Mg5LaY2 in #139 by GGA-PBEsol => volume 26.3 Å³/atom
TaMo3W2Al2 in #107 by HSE06 => volume 15.7 Å³/atom
Mn6Fe6CoNi2 in #8 by GGA-PBEsol (remark: doubtful) => volume 10.2 Å³/atom
TaNbO5 in #8 by r²SCAN (remark: doubtful: it relaxed to a cell whose proportions differ from the given one's by over 8%) => volume 17.3 Å³/atom
Mg2GaAlIn2O8 in #8 by r²SCAN => volume 11.2 Å³/atom
K2CdO2 in Pbcn by r2SCAN+D3(BJ)-ATM => volume 18.8 Å³/atom; vs experiment: volume 19.20 Å³/atom (diffraction)
ZrSn3O8 in I-42m by HSE06 => volume 11.4 Å³/atom
Sn2GeTeSe3 in Cm by HISS+SOC (remark: doubtful: it relaxed to a cell whose proportions differ from the given one's by over 8%) => volume 28.2 Å³/atom